hexagonal Re2C in P63/mmc by rVV10 => bulk modulus K 380 GPa; vs experiment: bulk modulus = 375 GPa (single crystal, single-crystal XRD under compression)
trigonal SrBi2O6 in P-31m by DFT-r2SCAN => cell volume per atom 16.1 Å3/atom; vs experiment: volume = 15.77 Å³/atom (diffraction)